Simulation summary

Task: estimate the HLE17 result for an As-on-Ga substitution in hexagonal YGaO3 (P63cm) (on 1 of 6 sublattice sites).
Answer: calculated widest gap near the Fermi level 2.868 eV and calculated gap between filled and empty levels 2.868 eV

Task: estimate the PBEsol result for the (110) surface plane of CaLa5 (P4/mmm) (10.3 Å thick film).
Answer: density of states within about 0.2 eV of the Fermi level 1.900 states/eV per atom

Task: estimate the HISS result for the (100) surface of CaTl2Br4 (C2/m) (12.2 Å film).
Answer: calculated smallest direct gap 4.761 eV

Task: estimate the r²SCAN result for the (101) surface plane of Mg4IrCu (P4/mmm) (9.1 Å thick film).
Answer: surface energy 1.3 J/m2

Task: estimate the PBEsol result for ordered Cs2Zn0.5Cd0.5SbH (Pm).
Answer: bulk modulus 14 GPa

Task: estimate the HISS result for the (110) surface plane of Ga2Si2O7 (C2/m) (9.7 Å thick film).
Answer: calculated smallest direct gap 6.252 eV

Task: estimate the LDA result for the (0001) surface of Pd3Cu (P63/mmc) (8.9 Å film).
Answer: work function 5.5 eV

Q: What does r²SCAN give for Sb substituting for Sn in SrCaNi4Sn2 (P-6m2) (1 in 8)?
A: The density of states within about 0.4 eV of the Fermi level is 0.609 states/eV per atom.

Q: What does HISS give for the (11-20) surface plane of SrMnF6 (R-3m) (7.1 Å thick film)?
A: The ionization potential is 11.9 eV.

Task: estimate the PBEsol result for Cl substituting for O in ScInO3 (R-3) (16.7% Cl) (remark: doubtful).
Answer: net spin moment of the cell 0.260 μB and largest spin moment on one atom 0.097 μB

Task: estimate the HSE06 result for the (11-20) surface plane of SrCaNI (R-3m) (7.7 Å thick film).
Answer: calculated band gap 2.0 eV

Q: What does PBEsol give for ordered K0.5Na0.5CuTe (P-3m1)?
A: The formation energy is -0.5 eV/atom.

Q: What does r²SCAN give for two-layer pseudowollastonite (calcium metasilicate)?
A: The formation energy is -3.3 eV/atom.
Experiment gives it a formation enthalpy of -1578 kJ/mol, or -3.271 eV/atom (α, pseudowollastonite, 298 K).

Task: estimate the AM05 result for neutral H in an interstitial position in NaCaYF6 (P3) (supercell size: 27 atoms).
Answer: net spin moment of the cell 1 μB and largest spin moment on one atom 0.368 μB

Task: estimate the optB86b-vdW result for NbWSnS6 (Cm).
Answer: density of states within about 0.2 eV of the Fermi level 0.383 states/eV per atom

Q: What does r²SCAN give for a neutral In-on-Al antisite (next to 11 Al and 1 In) in InAl8 (I4/mmm) (27-atom cell)?
A: The mean outward shift of the defect site's first shell of neighbours is 0.058 Å and the largest shift of a host atom is 0.083 Å.

Q: What does PET-MAD-S 1.6 (machine-learned potential) give for TiNbAu (P4/nmm)?
A: The lowest optical phonon at the zone centre (negative if imaginary) is 79.58 cm⁻¹.

Task: estimate the TASK result for a 2D sheet of InGa2Te2Se (Cm) (thickness 1 layer).
Answer: electron effective mass 0.44 m_e

Q: What does r²SCAN give for a (001) film of HfCoAl2 (about 13 Å thick (on the ordered crystal's own axes), with Sn for the outermost Al)?
A: The work function is 4.5 eV.

Task: estimate the HISS result for the (110) surface plane of Sr3YZn4 (P4/mmm) (5.3 Å thick film).
Answer: work function 2.8 eV

Q: What does PBEsol give for TaTi5O12 (C2/m)?
A: The density of states within about 0.4 eV of the Fermi level is 0.454 states/eV per atom.

Task: estimate the HSE06 result for the (11-20) surface plane of CuHfNS (R-3m) (5.4 Å thick film).
Answer: ionization potential 5.4 eV

Task: estimate the mBEEF result for NbRhAu (I4mm).
Answer: density of states within about 0.2 eV of the Fermi level 0.583 states/eV per atom and mean Fermi velocity 3.764 10⁵ m/s

Task: estimate the ωB97X result for silver metaborate (C2/m).
Answer: calculated widest gap near the Fermi level 8.341 eV and calculated gap between filled and empty levels 8.341 eV

Q: What does r²SCAN give for the (110) surface plane of Al2GeS (I-42d) (7.9 Å thick film)?
A: The surface energy is 0.8 J/m2.

Q: What does optB88-vdW give for the (010) surface of TaRuSi (Pnma) (5.8 Å film)?
A: The work function is 4.5 eV.

Q: What does revTPSS give for a neutral H interstitial in CsC2O2 (C2/m) (40-atom cell)?
A: The calculated gap between filled and empty levels is 1.098 eV.

Task: estimate the rev-vdW-DF2 result for the (110) surface of TaTcIrAl (F-43m) (10.9 Å film) (remark: doubtful: it includes the strain energy of another functional's geometry).
Answer: surface energy 2.9 J/m2

Q: What does optB88-vdW give for the (010) surface plane of tungsten diphosphide (C2/m) (6.3 Å thick film)?
A: The calculated band gap is 0.0 eV.
In the lab, bulk WP2 (Cmc21) shows a band gap of 0 eV (a metal, no gap).

Task: estimate the PBEsol result for Rb2CdSnTe4 (I-42m).
Answer: elastic constant C13 8.28 GPa, elastic constant C33 44.51 GPa, elastic constant C44 7.55 GPa, Poisson's ratio (Hill average) 0.270, longitudinal speed of sound in a polycrystal 2.375 km/s and transverse speed of sound in a polycrystal 1.333 km/s

Q: What does rev-vdW-DF2 give for the neutral In vacancy in BaAuIn2Ge (I4mm) (25-atom cell, chemical potentials of the pure elements) (remark: doubtful: it includes the strain energy of another functional's geometry)?
A: The formation energy is 0.8 eV.

Task: estimate the HSE06+D3(BJ) result for HfSTe (P3m1).
Answer: calculated smallest direct gap 1.136 eV